| Formula | Symmetry | Case | Method | Remark | Result | lab value |
|---|---|---|---|---|---|---|
| Zr8Fe3Ni | P422 | - | DFT (r2SCAN) | - | density of states N(E) averaged over approximately EF ± 0.4 eV 0.965 states/eV per atom; maximum phonon frequency at Γ (simulation cell) 263.8 cm⁻¹; alloy formation enthalpy from the I4/mcm parent compounds Zr2Ni and Zr2Fe 0.729 meV atom⁻¹ | - |
| LaHgHfAs3 | P21/m | - | DFT (PBEsol) | - | density of states N(E) averaged over approximately EF ± 0.4 eV 0.294 states/eV per atom; GH 38.76 GPa; modulus of elasticity (Hill average) 99.19 GPa; maximum phonon frequency at Γ (simulation cell) 217.8 cm⁻¹; νH 0.280; vL (polycrystal) 3.707 km s⁻¹ | - |
| TiNb2Ni2Ru | I4/mmm | - | HSE12s | - | density of states N(E) averaged over approximately EF ± 0.4 eV 0.583 states/eV per atom | - |
| Mn3Pt | Pm-3m | - | optB86b-vdW | - | density of states N(E) averaged over approximately EF ± 0.4 eV 1.373 states/eV per atom; spin polarization around the Fermi energy 10.76 %; largest local spin magnetic moment μ_spin 0.625 Bohr magnetons | ordered moment 3 μB (for Mn, give or take 0.3, at 77 K, by neutron diffraction, on a powder) |
| TaNbPt2S6Se2 | Cm | (001) biaxial strain, ε = -3% | HSE06+D3(BJ) | - | density of states N(E) averaged over approximately EF ± 0.4 eV 0.232 states/eV per atom; strain-induced change in total energy 15.28 meV atom⁻¹; mean in-plane stress (negative in compression) -4.656 GPa | - |
| K2N2Cl | C2/m | - | hybrid DFT (HSE06) | - | density of states N(E) averaged over approximately EF ± 0.4 eV 0.337 states/eV per atom | - |
| Cu8SnSi | P4/m | - | r2SCAN+SOC | doubtful | density of states N(E) averaged over approximately EF ± 0.4 eV 0.244 states/eV per atom | - |
| Cu3NiAl8 | Pm-3m | - | hybrid DFT (HSE06) | doubtful | density of states N(E) averaged over approximately EF ± 0.4 eV 0.232 states/eV per atom | - |
| Pb3C2Ge | Cm | - | DFT-LDA | - | density of states N(E) averaged over approximately EF ± 0.4 eV 0.117 states/eV per atom | - |
| Zn2InHgAl2 | P4mm | - | DFT (r2SCAN) | doubtful | density of states N(E) averaged over approximately EF ± 0.4 eV 0.301 states/eV per atom | - |
| CoNi3Si8 | Pm-3m | uniaxial [110] strain of -2.25% | SCAN | - | density of states N(E) averaged over approximately EF ± 0.4 eV 0.149 states/eV per atom | - |
| NbGeSe | P4/nmm | - | HSE06+D3(BJ) | doubtful: the cells may differ in a second way, such as a distortion that only some of them made, so their differences needn't come from the stated change | density of states N(E) averaged over approximately EF ± 0.4 eV 0.351 states/eV per atom; maximum phonon frequency at Γ (simulation cell) 327.7 cm⁻¹ | - |
| NbW4TiC6 | P-6m2 | - | rMS-RPBEl | - | density of states N(E) averaged over approximately EF ± 0.4 eV 0.404 states/eV per atom; spin polarization around the Fermi energy 15.06 %; largest local spin magnetic moment μ_spin 0.417 Bohr magnetons | - |
| TaAu5 | Amm2 | - | hybrid DFT (HSE06) | - | density of states N(E) averaged over approximately EF ± 0.4 eV 0.303 states/eV per atom | - |
| LaBi2Sb | C2/m | - | DFT (r2SCAN) | - | density of states N(E) averaged over approximately EF ± 0.4 eV 0.532 states/eV per atom | - |
| Nb2Pt3Zn | P4/mmm | - | AM05 | - | density of states N(E) averaged over approximately EF ± 0.4 eV 0.485 states/eV per atom | - |
| HfZr3Ru4Sb4 | P-43m | - | DFT-LDA | - | density of states N(E) averaged over approximately EF ± 0.4 eV 1.074 states/eV per atom; alloy formation enthalpy from the F-43m parent compounds HfRuSb and ZrRuSb -0.317 meV atom⁻¹ | - |
| Ta3TiCo2 | Fmm2 | - | DFT (r2SCAN) | - | density of states N(E) averaged over approximately EF ± 0.4 eV 0.971 states/eV per atom; maximum phonon frequency at Γ (simulation cell) 310.9 cm⁻¹; alloy formation enthalpy from the I4/mcm parent compounds Ta2Co and Ti2Co 9.368 meV atom⁻¹ | - |
| Ba3SrPt2I2 | Pm | - | hybrid DFT (HSE06) | - | density of states N(E) averaged over approximately EF ± 0.4 eV 0.404 states/eV per atom; alloy formation enthalpy from the P21/m parent compounds Sr2PtI and Ba2PtI -7.998 meV atom⁻¹ | - |
| PdAlO2 | R-3m | - | DFT (r2SCAN) | - | density of states N(E) averaged over approximately EF ± 0.4 eV 0.139 states/eV per atom; maximum phonon frequency at Γ (simulation cell) 771.0 cm⁻¹ | - |
| Pd6CuNiZn4 | I4/mmm | - | DFT (r2SCAN) | doubtful: a missing or small moment may come from starting with too little spin, or none | density of states N(E) averaged over approximately EF ± 0.4 eV 0.545 states/eV per atom; maximum phonon frequency at Γ (simulation cell) 227.9 cm⁻¹; alloy formation enthalpy from the P4/mmm parent compounds Pd3CuZn2 and Pd3NiZn2 9.377 meV atom⁻¹ | - |
| Ga4Al2N4SbP | Cm | -1.5% biaxial strain in the (100) plane | DFT-LDA | - | density of states N(E) averaged over approximately EF ± 0.4 eV 0.093 states/eV per atom | - |
| FeCo3B2 | Fmm2 | - | DFT (r2SCAN) | - | density of states N(E) averaged over approximately EF ± 0.4 eV 0.558 states/eV per atom; spin polarization around the Fermi energy -56.40 %; maximum phonon frequency at Γ (simulation cell) 572.8 cm⁻¹; largest local spin magnetic moment μ_spin 2.718 Bohr magnetons | - |
| NbSnO4 | P2_13 | - | DFT (PBEsol) | - | density of states N(E) averaged over approximately EF ± 0.4 eV 0.203 states/eV per atom | - |